First-principles data

When ZnSe (F-43m) is measured, the band gap is 2.58 eV (298 K, direct). Calculations on cubic zinc(II) selenide with PBEsol0 yield a calculated smallest direct gap of 2.519 eV.
Experiment gives BiNbO4 (P-1) a band gap of 3.36 eV (powder, diffuse reflectance). With WC, we obtain for bismuth niobate (BiNbO4) (Pnna, #52) a calculated smallest direct gap of 2.945 eV.
With vdW-DF-cx, we obtain for ZnGe3O7 (C2, #5) a calculated smallest direct gap of 2.313 eV.
With HSE06@PBE, we obtain for ordered W0.75Mo0.25O3 (I4mm, #107) (at 4 GPa) a calculated smallest direct gap of 2.014 eV.
Calculations on ordered Sc0.75In0.25N (R-3m, #166) with DFT-r2SCAN yield a calculated smallest direct gap of 2.028 eV.
Calculations on Ga3PAs2 (Cm, #8) with HSE06@PBE yield a calculated smallest direct gap of 1.320 eV.
Calculations on Si4Ge3Sn (Pm) with DFT-HSE06 yield a calculated smallest direct gap of 0.706 eV.
With DFT-PBE, we obtain for ordered K0.5Na0.5H (P4/mmm, #123) a calculated smallest direct gap of 2.681 eV.